Computed values

At the r2SCAN+D3(BJ) level, NaCl-type barium sulphide shows a volume of 32.6 Å³/atom. In experiments on BaS (Fm-3m), the volume is 32.58 Å³/atom (diffraction).

At the PBEsol level, orthorhombic HfTiGe₂Si₂ [F222, no. 22] shows a volume of 15.6 Å³/atom.

At the PBEsol level, tetragonal calcium acetylide shows a volume of 15.4 Å³/atom. In the lab, CaC2 (P-1) shows a volume of 16.32 Å³/atom (diffraction).

According to r2SCAN, B1 lutetium monosulfide (+1.5% biaxial strain in the (001) plane) has a volume of 19.8 Å³/atom. Experimentally, unstrained LuS (Fm-3m) has a volume of 19.21 Å³/atom (diffraction).